First-principles data

NaCa2AgBr6 (R3) by hybrid DFT (HSE06) => calculated largest eigenvalue gap in the neighborhood of the Fermi level 4.592 eV, calculated ε(lowest unoccupied) − ε(highest occupied) 4.592 eV
CuYO₃ (Pbcm), N on the O site (N(O)) (next to 2 Cu), 1 in 24 by DFT (LDA) => calculated largest eigenvalue gap in the neighborhood of the Fermi level 0.496 eV, calculated ε(lowest unoccupied) − ε(highest occupied) 0.496 eV
1T-SnSe₂, Be on the Sn site (Be(Sn)), 1 in 9 by HSE06+D3(BJ) => calculated largest eigenvalue gap in the neighborhood of the Fermi level 0.808 eV, calculated ε(lowest unoccupied) − ε(highest occupied) 0.000 eV [lab value: SnSe2 (P-3m1): band gap 1.03 eV (n-type)]
Al₂GaP₃ (P3m1), neutral Al antisite on the P site (Al(P)) (site 2 of 6), 48-atom cell by DFT (r2SCAN) (remark: doubtful) => calculated largest eigenvalue gap in the neighborhood of the Fermi level 0.629 eV
Cd7S2Se3Te2 (Cm), As substituting for Te (site 2 of 2), 1 in 6 by r2SCAN+D4 => calculated largest eigenvalue gap in the neighborhood of the Fermi level 0.273 eV, calculated ε(lowest unoccupied) − ε(highest occupied) 0.000 eV
Al₆Ca₄O₁₃ (I4̄3m), S on the O site (S(O)) (3-fold site), 1 in 26 by HSE12s => calculated largest eigenvalue gap in the neighborhood of the Fermi level 5.000 eV, calculated ε(lowest unoccupied) − ε(highest occupied) 5.000 eV
GeSi₆ (I4₁/amd) by hybrid DFT (HSE06) => calculated largest eigenvalue gap in the neighborhood of the Fermi level 1.077 eV, calculated ε(lowest unoccupied) − ε(highest occupied) 1.077 eV
PtSi₃As₂ (P1) by evGW@r2SCAN => calculated largest eigenvalue gap in the neighborhood of the Fermi level 0.975 eV, calculated ε(lowest unoccupied) − ε(highest occupied) 0.975 eV
Zn₆MgSe₇ (R3m), neutral H at an interstitial site (Hᵢ), 42-atom cell by DFT-PBEsol (remark: doubtful) => calculated largest eigenvalue gap in the neighborhood of the Fermi level 1.351 eV
SnGe₃Si₃ (Cm) by HISS => calculated largest eigenvalue gap in the neighborhood of the Fermi level 0.654 eV, calculated ε(lowest unoccupied) − ε(highest occupied) 0.654 eV
YAsS (Pnma), Se on the S site (Se(S)), 1 in 16 by CAM-B3LYP (remark: doubtful: the cells may be in different spin or electronic states, so their differences needn't come from the stated change) => calculated largest eigenvalue gap in the neighborhood of the Fermi level 1.996 eV, calculated ε(lowest unoccupied) − ε(highest occupied) 1.996 eV
wolframite-type NbScO₄ (P2/c), Ir on the Sc site (Ir(Sc)), 1 in 8 by hybrid DFT (HSE06) => calculated largest eigenvalue gap in the neighborhood of the Fermi level 3.013 eV, calculated ε(lowest unoccupied) − ε(highest occupied) 3.013 eV [lab value: undoped NbScO4 (monoclinic wolframite-type, P2/c): band gap 4.8 eV (powder, UV-vis diffuse reflectance)]
karrooite (MgTi2O5) (Cmcm), In substituting for Ti, 1 in 12 by DFT (r2SCAN) => calculated largest eigenvalue gap in the neighborhood of the Fermi level 2.559 eV, calculated ε(lowest unoccupied) − ε(highest occupied) 0.643 eV [lab value: undoped MgTi2O5 (pseudobrookite, Cmcm): band gap 3.4 eV]
Mg4Sn3Ge3O16 (P3m1), neutral O vacancy (next to 3 Ge and 1 Mg), 26-atom cell by DD-r2SCANH => calculated largest eigenvalue gap in the neighborhood of the Fermi level 4.524 eV, calculated ε(lowest unoccupied) − ε(highest occupied) 4.524 eV
CoAuK₂O₄ (Pm), Mn on the Co site (Mn(Co)), 1 in 4 by SOGGA11 (remark: doubtful) => calculated largest eigenvalue gap in the neighborhood of the Fermi level 0.325 eV
CaBi2ZrO6 (R3), neutral O vacancy (4-fold site), 30-atom cell by hybrid DFT (HSE06) => calculated largest eigenvalue gap in the neighborhood of the Fermi level 2.001 eV, calculated ε(lowest unoccupied) − ε(highest occupied) 2.001 eV